1. L21 Co₂NbGa: r2SCAN+rVV10 formation energy -0.36 eV/atom
2. CaIrPb (Pnma): DFT (r2SCAN) V/N 22.9 Å³/atom
3. europium gallium germanide (EuGaGe) (P3̄m1, no. 164): DFT (r2SCAN) bulk modulus 55 GPa
4. NaInCr2O8·2H2O (C2/m): DFT (r2SCAN) V/N 11.3 Å³/atom [observed: volume = 11.40 Å³/atom (293 K, diffraction)]
5. Mn-Ni-Zn-Ga compound Mn₃NiZnGa (Amm2, no. 38): DFT (r2SCAN) V/N 13.7 Å³/atom
6. RbNaSiF₆ (F4̄3m, no. 216): DFT (PBE) net magnetization 0.00 μB per atom
7. Mg(OH)₂·H₂O (P1, no. 1): rev-vdW-DF2 ρ 2.00 g cm⁻³, E_compound − E_competing phases 37 meV/atom
8. rubidium lithium aluminum fluoride (Rb₂LiAlF₆) (Fm3̄m, no. 225): DFT (r2SCAN) ρ 4.02 g cm⁻³, E_compound − E_competing phases 20 meV/atom, E_coh per atom 4.64 eV/atom